Calculations on MoSTe (R3m) with r2SCAN+rVV10 yield an atomic volume of 21.5 Å³ per atom. With GGA-PBEsol, we obtain for As₂Bi₂Nb₃Ta (Pmm2) an atomic volume of 19.8 Å³ per atom. Calculations on ordered W₀.₅Mo₀.₅Co₃ (P-6m2) (at 2.5 GPa) with PET-OMat-S (machine-learned potential) yield an atomic volume of 11.4 Å³ per atom. Calculations on A-type O₃Y₂ (P-3m1) with PET-OMat-S (machine-learned potential) yield an atomic volume of 13.7 Å³ per atom. In experiments on O3Y2 (Ia-3), the volume is 14.81 Å³/atom (diffraction). Calculations on TaW (Cmmm) (-1.5% uniaxial strain along [001]) with MACE-MPA-0 (machine-learned potential) yield an atomic volume of 16.9 Å³ per atom. With GGA-PBE, we obtain for ClNPt₂ (P-4m2) (-1.6% biaxial strain in the (001) plane) an atomic volume of 15.5 Å³ per atom. With GGA-PBE, we obtain for Br₆Cs₂InLi (Fm-3m) an atomic volume of 34.1 Å³ per atom. Calculations on FeB-type SiTi (Pnma) (-1.2% uniaxial strain along [100]) with DFT-LDA yield an atomic volume of 14.1 Å³ per atom.